Calculated properties

formula & space group & case & measured & functional & remark & calculated smallest direct gap [eV] \\
\hline
B2AsSb & P-4m2 & -0.75% biaxial strain in the (001) plane & - & PBE0 & - & 2.226 \\
rock-salt lithium fluoride & - & at 12 GPa & LiF (Fm-3m) at ambient pressure: band gap 14.2 eV (single crystal, direct) & GGA-PBEsol & - & 10.38 \\
BN (boron nitride) & F-43m & +0.5% biaxial strain in the (001) plane & BN (hexagonal (h-BN), P63/mmc): smallest direct gap 6.45 eV (film, doped, 300 K, photocurrent excitation spectroscopy) & PBE0 & - & 11.18 \\
double perovskite Rb2NaInF6 & - & on the lattice of Cs2NaInF6 & - & WC & - & 5.300 \\
cubic CsCdCl3 & Pm-3m & at 1 GPa & CsCdCl3 (P63/mmc) at ambient pressure: optical gap 4.75 eV (optical absorption) & PBE0 & - & 4.199 \\
NiAs-type magnesium selenide & P63/mmc & - & MgSe (zinc blende, F-43m): band gap 4.05 eV (300 K) & GGA-PBE & - & 2.275 \\
calcium acetylide-I & I4/mmm & - & - & RPBE & - & 2.579 \\
cubic boron arsenide & - & at 12 GPa & BAs (F-43m) at ambient pressure: smallest direct gap 4.12 eV (298 K, ellipsometry) & GGA-PBE & - & 3.345 \\
silver gold sulfide AgAuS & Cmcm & - & - & DFT-LDA & doubtful: it relaxed to a cell whose proportions differ from the given one's by over 8% & 0.161 \\
ordered Al0.5Ga0.5N & P-4m2 & - & - & revTPSS & - & 2.630 \\
gallium aluminum nitride GaAl2N3 & I4/mmm & -2.25% biaxial strain in the (100) plane & GaAl2N3 (alloy, P63mc): band gap 4.87 eV (film, optical transmittance and reflectance) & PBE0@PBE & - & 5.522 \\
2H-MoSSe & P63mc & +2% biaxial strain in the (0001) plane & - & GW (G0W0@PBEsol) & - & 1.802 \\